Calculated properties

Compound & Space group & System & observed & Theory & Remark & Calculated band gap [eV] \\
\hline
wurtzite AlN & P6$_{3}$mc & at the lattice parameters of GaN & unstrained AlN (wurtzite, P63mc): band gap = 6.2 eV (298 K) & PBE0 & - & 5.6 \\
GeC5Si2 & Cm & +2% uniaxial strain along [100] & - & HSE06@PBE & - & 2.0 \\
trigonal Ga$_{5}$AlP$_{6}$ & P3m1 & (0001) in-plane biaxial strain of -0.5% & - & HSE06@PBE & - & 2.1 \\
hexagonal Al$_{4}$B$_{4}$N$_{4}$As$_{3}$P & P$\bar{6}$m2 & (0001) in-plane biaxial strain of +1.5% & - & r2SCAN+D3(BJ)-ATM & - & 0.4 \\
PbSnI$_{6}$ & - & 2D form & - & HSE06+D3(BJ) & - & 1.6 \\
monoclinic AlB$_{5}$N$_{3}$P$_{3}$ & Cm & (001) in-plane biaxial strain of -2.4% & - & PBE+D3(BJ) & doubtful: the gap is so narrow that the bands may be crossed or inverted & 0.1 \\
CaFeSi$_{2}$O$_{6}$ hedenbergite & - & -2.25% axial strain along [001] at fixed cross-section & - & DFT (PBEsol) & - & 0.2 \\
HgPtF6 & R-3m & on the lattice of PbPtF6 & - & GLLB-SC & - & 1.9 \\
tetragonal ordered ZnS$_{0.5}$Se$_{0.5}$ & P$\bar{4}$m2 & - & - & PBE0@PBE & - & 3.5 \\
trigonal MgGe$_{2}$WO$_{5}$ & P3m1 & under 0.5 GPa pressure & - & HSE06 hybrid DFT & - & 0.0 \\
MoCrSb4 & #3 & constrained to the MoCrBi4 lattice & - & DFT (PBEsol) & - & 0.0 \\
WMo2C3 & P-6m2 & - & - & DFT (PBE) & - & 0.0 \\
orthorhombic Nb$_{2}$SeC & Imm2 & at the lattice parameters of Nb$_{2}$SC & - & DFT (PBE) & - & 0.0 \\
Hf3ZrS8 & C2/m & - & - & HSE06@PBE & - & 1.2 \\
cubic ordered Zr$_{0.5}$Ti$_{0.5}$O$_{2}$ & F$\bar{4}$3m & at the lattice parameters of GeTiO$_{4}$ & unstrained Zr0.5Ti0.5O2 (alloy, Pbcn): band gap = 3.65 eV (diffuse reflectance at room temperature) & GW (G0W0@PBE) & - & 6.5 \\
CdZn3S2Se2 & P3m1 & +1.2% uniaxial strain along [1-100] & - & AM05 & - & 0.7 \\
TiBr$_{3}$ & - & 2D form & - & MS2 & doubtful: the run may have ended in a false, metastable or unconverged electronic or spin state & 0.0 \\
trigonal ordered WS$_{1.5}$Se$_{0.5}$ & P3m1 & (0001) in-plane biaxial strain of -1% & - & GW (G0W0@PBE) & doubtful & 1.3 \\
CdZnS2 & Cm & - & - & AM05+U & - & 1.7 \\
GeMo2Si7Ta2 & Imm2 & - & - & r2SCAN meta-GGA & - & 0.0 \\
tetragonal ordered Ge$_{0.5}$Sn$_{0.5}$O & P4mm & - & - & r2SCAN meta-GGA & - & 1.0 \\
rhombohedral NaPt$_{2}$S$_{3}$ & R$\bar{3}$m & - & - & rSCAN & - & 1.2 \\
δ′-NbN & P63/mmc & - & NbN (phase not stated): band gap = 0 eV (a metal, no gap) & r2SCAN+rVV10 & - & 0.0 \\
As2Te3 & - & sheet & - & HSE06@PBE & - & 0.9 \\
tetragonal TlInTe$_{2}$ & - & - & band gap = 0.86 eV (indirect) & HSE06 hybrid DFT & - & 1.1 \\
TiSiC2 & R3m & +0.8% uniaxial strain along [0001] & - & DFT (PBE) & - & 1.3 \\
CdHgBr4 & P-4m2 & +1.5% biaxial strain in the (001) plane, other dimensions held & - & GW (G0W0@PBE) & - & 3.2 \\
InAlO3 & C2/m & - & - & HSE06@PBE & - & 4.3 \\
tetragonal Cs$_{3}$BrI$_{2}$ & I4/mmm & (001) in-plane biaxial strain of -1.5% & - & B3LYP & - & 5.4 \\
Pt$_{3}$SeS$_{5}$ & - & 2D form, +1.5% equibiaxial in-plane strain & - & HSE06@PBE & - & 2.4 \\
hexagonal Zr$_{2}$NCl & P$\bar{6}$m2 & (0001) in-plane biaxial strain of +2.4%, no out-of-plane cell relaxation & - & DFT-LDA & - & 0.0 \\
orthorhombic BN & Fmm2 & - & BN (hexagonal, P63/mmc): band gap = 6.4 eV (approximate) & AM05 & - & 3.4 \\